First-principles data

PBE+U predicts that NaVOF3 (space group C2/m) has a net magnetization of 0.2 μB/atom.

LDA predicts that MgIn2GeO6 (space group P-6m2) has an average volume per atom of 12 Å³ per atom.

EAM (force field) gives Co5Pt2Cu intermetallic (space group P3m1) (+1% (0001) biaxial strain) an average volume per atom of 12 Å³ per atom.

MACE-MPA-0 (machine-learned potential) gives Pt2GeSi (space group Pmc21) (+1.5% biaxial strain in the (001) plane, other dimensions held) an elastic strain energy of 7.424 meV per atom and an average in-plane stress (tensile positive) of 4.669 GPa.

PBEsol gives In2AuSb (indium gold antimonide) (space group F-43m) a formation enthalpy of 0.1 eV atom⁻¹.

LDA gives LaYAl2O6 (space group I-42m) (-1.2% uniaxial strain along [100]) an orientationally averaged effective hole mass (harmonic average) of 0.989 m0.

PBEsol predicts that a 2D form of SnMoSe3Te has an average nearest-neighbor distance ⟨dNN⟩ of 2.589 Å, a vertical height h between the lowest and highest atoms of 3.516 Å, a cell length a of 3.428 Å, a unit cell dimension b of 6.699 Å and a mean distance between the tin site and the 6 closest atoms of 2.833 Å.

PET-OMat-S (machine-learned potential) gives Sc2InGaN4 (space group Cmmm) a formation enthalpy of -0.9 eV atom⁻¹.

HSE03 gives ordered In0.5Ga0.5N (space group R-3m) a theoretical band-gap energy of 1.3 eV. Experiment gives In0.5Ga0.5N (alloy, wurtzite, P63mc) a band gap of 1.75 eV (film, 295 K, optical absorption).

PBE gives PtAg (space group P63/mmc) (remark: doubtful) a near-Fermi-level density of states (DOS, window half-width ≈ 0.2 eV) of 0.390 states/eV per atom.

LDA predicts that NiAl intermetallic (space group Pnma) (lattice parameters set to NiSi values) has a near-Fermi-level density of states (DOS, window half-width ≈ 0.2 eV) of 0.459 states/eV per atom.

AM05 gives PdSi (palladium silicide) (space group Pnma) (lattice parameters set to PdGe values) a near-Fermi-level density of states (DOS, window half-width ≈ 0.2 eV) of 0.277 states/eV per atom.